## Sc₃Pt₂Ga in P4/mmm
HSE06 hybrid DFT results
calculated band gap: 0.00 eV

## MgHgSi₂P₄ in I-4
r2SCAN meta-GGA results
calculated band gap: 1.82 eV

## NbTiCN in R3m, pressurized to 7.5 GPa
HSE06 hybrid DFT results
calculated band gap: 0.00 eV

## TiSi₃O₈ in Cmmm
r2SCAN meta-GGA results
calculated band gap: 2.23 eV

## Ge4F4I3Br in Cm
DD-r2SCANH results
calculated band gap: 3.94 eV

## Hf₂MnAu in P4/mmm, with the lattice vectors of Hf₂MoAu
DFT-LDA results
calculated band gap: 0.00 eV

## Hf2TiSe3S3 in P1, at 6 GPa
DFT-LDA results
calculated band gap: 0.00 eV

## Au₂SnSb in R-3m, +0.75% equibiaxial strain in (11-20)
HSE06 hybrid DFT results
calculated band gap: 0.00 eV

## LiBiS2 in R-3m, -0.75% biaxial strain in the (0001) plane
DD-r2SCANH results
calculated band gap: 2.26 eV

## SrCaAu₂P₂ in P-3m1, with the lattice vectors of SrCaAg₂P₂
M05-2X results
calculated band gap: 2.00 eV

## CdAu2F8 in C2/m
DSH results
calculated band gap: 6.32 eV

## Ti2FeCoAl8 in I4/mmm
HISS results
calculated band gap: 0.00 eV

## K2MgH3F in Immm, +2% biaxial strain in the (001) plane, other dimensions held
HSE06 hybrid DFT results
calculated band gap: 4.60 eV

## NaPS₂ in C2/c, with the lattice vectors of NaAsS₂
DFT (PBEsol) results
calculated band gap: 0.97 eV

## wurtzite BeO, sheared by +3.6% between the [0001] and [1-100] axes
HSE06 hybrid DFT results
calculated band gap: 9.43 eV
observed: unstrained BeO (wurtzite, P63mc): band gap = 10.6 eV

## CuNiO₂ in C2/m, +1% biaxial (001) strain at constant perpendicular cell length
HSE06 hybrid DFT results
remark: doubtful
calculated band gap: 2.41 eV
observed: CuNiO2 (phase not stated): band gap = 2.4 eV (sol-gel film on p-Si)